Computed values

Formula	Symmetry	Case	Theory	Remark	Result	measured
NbTa₃Si₄	Pmmm	pressurized to 20 GPa	r²SCAN	-	computed energy band gap 0.00 eV	-
Ge₂Sc₂Te₅	P3̄m1	-	r²SCAN	doubtful: it includes the strain energy of another functional's geometry	formation enthalpy -0.75 eV/atom	-
NiAs-type molybdenum mononitride	P6₃/mmc	-4.5% strain applied along the [11̄00] axis	PET-OMAD-S (machine-learned potential)	-	E_strain 30.04 meV/atom; longitudinal stress in uniaxial tension (+) or compression (−) -22.11 GPa	-
Al₃BSb₂As₂	Pmm2	-	MACE-MPA-0 (machine-learned potential)	-	formation enthalpy -0.05 eV/atom	-
Au3Cu	Pm-3m	+1% biaxial strain in the (001) plane	GGA-PBE	-	computed energy band gap 0.00 eV	unstrained Au3Cu (ordered L1_2, Pm-3m): band gap 0 eV (metallic, no gap)
MoSeTe	P6̄m2	-	GGA-PBE	-	computed energy band gap 0.57 eV	-
trigonal barium disilicide	P3̄m1	-	PBE+D3	doubtful	Fermi-surface average of vF 5.810 10⁵ m/s	-
InBP₂	R3m	-	GGA-PBE	doubtful	DOS near EF (about ±0.2 eV) 0.055 states/eV per atom	-
TiTaSiGe	Pmm2	-1% strain applied along the [010] axis	r2SCAN+rVV10	-	DOS near EF (about ±0.2 eV) 0.460 states/eV per atom	-
BaPbSn₂O₆	Amm2	biaxially strained by -4.5% in the (100) plane, cell otherwise fixed	HSE06@PBE	-	computed energy band gap 3.63 eV	-
TiSiO4	P-6m2	-	LDA	-	mean atomic volume 20.1 Å^3/atom	-
orthorhombic magnesium germanium nitride	Pna2₁	+0.75% strain applied along the [001] axis	LDA	-	computed energy band gap 2.90 eV	MgGeN2 (Pna21): band gap 4.28 eV (film, optical transmittance)